Simulation summary

SnHfF$_{6}$ (Fm$\bar{3}$m)
functional: PET-MAD-S 1.6 (machine-learned potential)
formation energy: -3.40 eV/atom

Zr$_{2}$AuB$_{2}$ (Cmmm), constrained to the Ti$_{2}$AuB$_{2}$ lattice
functional: DFT-PBEsol
density of states within about 0.2 eV of the Fermi level: 0.354 states/eV per atom
Drude plasma energy (mean over directions): 4.932 eV
resistivity times mean free path, ρλ (mean over directions): 12.34 10⁻¹⁶ Ω m²

BaBi$_{2}$Te$_{4}$ (R$\bar{3}$m)
functional: r2SCAN+rVV10
volume: 37.1 Å³/atom

ordered CdS$_{0.4}$Se$_{0.4}$Te$_{0.2}$ (I$\bar{4}$m2)
functional: DFT-PBEsol
remark: without LO-TO splitting
highest zone-center phonon frequency: 263 cm-1

WO$_{2}$Cl$_{2}$ (Pmc2$_{1}$)
functional: DFT (LDA)
formation energy: -1.91 eV/atom
lab value: WO2Cl2 (Immm): formation enthalpy -780.3 kJ/mol (298.15 K)

Nb11Ni (Immm)
functional: DFT-r2SCAN
density of states within about 0.4 eV of the Fermi level: 1.052 states/eV per atom

ordered Mg$_{0.25}$Cd$_{0.25}$Zn$_{0.5}$O (I$\bar{4}$m2), (001) in-plane biaxial strain of +3%
functional: DFT-r2SCAN
lattice constant a: 4.570 Å
lattice constant c: 8.444 Å
density: 6.243 g/cm³
mean distance to the nearest neighbour: 2.075 Å
shortest distance from Cd to its first shell of neighbours: 2.252 Å
longest distance from Cd to its first shell of neighbours: 2.285 Å

BaAgZnAs$_{2}$ (I$\bar{4}$m2)
functional: DFT (LDA)
density of states within about 0.2 eV of the Fermi level: 0.385 states/eV per atom

Cu2ZnHfS4 (I-42m)
functional: r2SCAN50
theoretical smallest direct gap: 5.323 eV

ordered MoGe$_{0.2}$Si$_{0.8}$ (P4/mmm)
functional: DFT-HSE06
remark: doubtful: it includes the strain energy of another functional's geometry
formation energy: 0.03 eV/atom

Pb$_{5}$SnTe$_{6}$ (C2/m), +2.25% (100) biaxial strain, out-of-plane dimension fixed
functional: DFT-PBEsol
energy relative to the unstrained cell: 9.934 meV/atom
mean in-plane stress, positive in tension: 2.040 GPa

BaSrCu2S2F2 (P4mm), +3.6% shear strain between [110] and [001]
functional: r2SCAN+D4
energy relative to the unstrained cell: 2.959 meV/atom
shear stress: 1.493 GPa

cubic LaAlO$_{3}$ (Pm$\bar{3}$m)
functional: DFT-r2SCAN
lattice constant a: 3.787 Å
density: 6.539 g/cm³
mean distance to the nearest neighbour: 2.050 Å
lab value: a = 3.792 Å (cubic, cubic cell); LaAlO3 (pseudocubic perovskite, R-3c): density 6.51 g/cm³ (single crystal, 298 K)

Sc$_{4}$AsSe$_{3}$ (Cmmm)
functional: vdW-DF2
bulk modulus: 70 GPa

L12 Pt$_{3}$Ag (Pm$\bar{3}$m), -0.8% axial strain in the [001] direction
functional: rVV10
remark: doubtful
density of states within about 0.2 eV of the Fermi level: 1.000 states/eV per atom

Ir$_{7}$Cu (Fm$\bar{3}$m)
functional: DFT-r2SCAN
electron-phonon coupling constant λ: 0.626
electrons' mean free path at 300 K: 4.030 nm

Ni7Ag (Fm-3m)
functional: r2SCAN-L
spin polarisation near the Fermi level: -76.77 %
largest spin moment on one atom: 0.671 μB

LiNbSeO$_{6}$ (R3)
functional: DFT-HSE06
theoretical smallest direct gap: 3.625 eV

wurtzite InAs (P6$_{3}$mc), -1% axial strain in the [11$\bar{2}$0] direction
functional: DFT-r2SCAN
remark: without LO-TO splitting
highest zone-center phonon frequency: 214 cm-1
lab value: InAs (P63mc): highest zone-centre phonon 217.2 cm⁻¹ (nanostructure, 78 K, Raman scattering)

La2Y2Pt2O (I4/mmm)
functional: DFT (LDA)
formation energy: -1.66 eV/atom

V$_{2}$MoPd (P4/mmm)
functional: DFT-r2SCAN
formation energy: -0.11 eV/atom

Cu$_{5}$Si (P$\bar{6}$2m), -1% axial strain in the [11$\bar{2}$0] direction
functional: HISS
volume: 11.9 Å³/atom

MnAgGa (P6$_{3}$/mmc)
functional: DFT-r2SCAN
remark: without LO-TO splitting
highest zone-center phonon frequency: 222 cm-1

LaNaS$_{2}$ (R3m)
functional: PET-OMAD-S (machine-learned potential)
formation energy: -1.70 eV/atom

SnPtS2Te2 (P3m1), +2% biaxial strain in the (0001) plane
functional: mBEEF
density of states within about 0.2 eV of the Fermi level: 0.292 states/eV per atom

FePt$_{2}$Ni (P4/mmm)
functional: MACE-MPA-0 (machine-learned potential)
formation energy: -0.21 eV/atom

ordered Sn$_{0.5}$Ge$_{0.5}$O (P4/nmm), -1% axial strain in the [100] direction
functional: DFT-HSE06
theoretical band gap: 1.24 eV

MoPt$_{2}$ (I4/mmm), constrained to the TaPt$_{2}$ lattice
functional: DFT-HSE06
density of states within about 0.2 eV of the Fermi level: 0.381 states/eV per atom
mean Fermi velocity: 2.817 10⁵ m/s

Ag$_{2}$HgSnS$_{4}$ (I$\bar{4}$2m), uniaxially strained by +1% along [001], zero transverse strain
functional: HISS
theoretical smallest direct gap: 1.548 eV
energy relative to the unstrained cell: 0.558 meV/atom
uniaxial stress, positive in tension: 0.723 GPa
lab value: unstrained Ag2HgSnS4 (wurtzite-stannite, Pmn21): band gap 1.32 eV

LiNbO3-type LiTaO$_{3}$, (10$\bar{1}$0) in-plane biaxial strain of +1.6%
functional: DFT-r2SCAN
volume: 10.8 Å³/atom
lab value: unstrained LiTaO3 (R3c): volume 10.57 Å³/atom (293 K, diffraction)

TaMoGa (I4mm)
functional: DFT-r2SCAN
phonon-limited resistivity at 300 K: 45.7 μΩ cm

TiAu$_{4}$Zn$_{3}$ (P4/mmm)
functional: N12
density of states within about 0.2 eV of the Fermi level: 0.546 states/eV per atom